First-principles data

Fe5Co2P (space group Cmcm) by r²SCAN -> theoretical density 7.64 g/cc, energy relative to the most stable decomposition products 109 meV per atom, cohesive energy Ec 4.66 eV atom⁻¹, D(EF) 0.50 per eV per atom
YbSb2O4Br (space group P4/mmm) by r²SCAN -> calculated bandgap energy 0.00 eV
CaCrAs (space group Pnma) by r²SCAN -> net spin moment 0.00 μB per atom
Mg2NbN3 (space group Cc) by r²SCAN -> theoretical density 4.82 g/cc, energy relative to the most stable decomposition products 17 meV per atom, cohesive energy Ec 5.26 eV atom⁻¹
Pt2SnSe6 (space group P-31m) by r2SCAN+rVV10 -> theoretical density 7.52 g/cc, cohesive energy Ec 4.00 eV atom⁻¹
LiRhSi (space group Pnma), ISPIN = 1 by r²SCAN -> shear modulus 57 GPa, Young's modulus 147 GPa
Ba2ThSb4 (space group R-3m) by r²SCAN -> net spin moment 0.00 μB per atom
BiTeCl (space group P6_3mc) by r²SCAN -> r2SCAN-calculated ε_inf 8.31
MnAlSi (space group P4/nmm) by r2SCAN+rVV10 -> net spin moment 0.71 μB per atom
Fe2GeN3 (space group Cc) by r²SCAN -> highest magnetic moment on any atom 3.21 μ_B, net magnetization 0.00 T, FM stabilisation energy against the most favourable competing order -318 meV per magnetic atom
NaLiSe (space group Pnma) by HSE06 -> net spin moment 0.00 μB per atom
CuO (space group Cccm) by PBEsol -> theoretical density 6.83 g/cc, D(EF) 0.51 per eV per atom [measured: CuO (tenorite, C2/c): density 6.4 g/cm³]
K2NaAlH5 (space group Amm2) by r²SCAN -> mean atomic volume 14.8 A^3/atom
Mn3Al2O8 (space group P-1) by r²SCAN -> mean atomic volume 9.5 A^3/atom
Li2B4O7 (space group C2) by r²SCAN -> formation energy from the elements -2.52 eV atom⁻¹ [measured: Li2B4O7 (I41cd): formation enthalpy -804 kcal/mol (298 K)]
NaLuHf2O6 (space group R3) by G0W0@r2SCAN (with r2SCAN's spin-orbit coupling added) -> calculated smallest direct gap from G0W0 with spin-orbit coupling 6.91 eV, calculated minimum direct gap minus fundamental gap from G0W0 with spin-orbit coupling 0.02 eV
(NH4)2(Br2)Br2 (space group I4/mmm) by r²SCAN -> r2SCAN-calculated ε_inf 4.13
Mn2InSbO6 (space group R3) by r2SCAN+U -> highest magnetic moment on any atom 4.19 μ_B, net magnetization 0.00 T, FM stabilisation energy against the most favourable competing order -17.9 meV per magnetic atom [measured: Mn2InSbO6 (alloy, R3): ordered moment 3.2 μB (for Mn, 2 K, neutron powder diffraction)]
Co2TiIn (space group Fm-3m), pair: In Ti by PET-OMATPES, in a cluster expansion on structures that the potential relaxed and DFT didn't -> order–disorder Tc (MLIP cluster expansion) 2211 K, temperature of complete disorder from a cluster expansion fitted to a machine-learned potential 2412 K, antisite fraction at 1000 K from an MLIP-based cluster expansion 0.4 %, chemical ordering energy from a cluster expansion fitted to a machine-learning potential 60 meV per atom
RbFePdF6 (space group I-4) by r2SCAN+U -> formation energy from the elements -2.29 eV atom⁻¹
Ca2BeN2 (space group I4/mmm) by r2SCAN+rVV10 -> mean atomic volume 14.3 A^3/atom
HfTiNi6 (space group P63/mmc) by r²SCAN -> mean atomic volume 12.0 A^3/atom
Co2S2BrCl (space group Pmm2) by r2SCAN+rVV10 -> theoretical density 4.42 g/cc, energy relative to the most stable decomposition products 74 meV per atom, cohesive energy Ec 3.76 eV atom⁻¹
I2O5 (space group Cc) by r2SCAN+D4 -> mean atomic volume 16.3 A^3/atom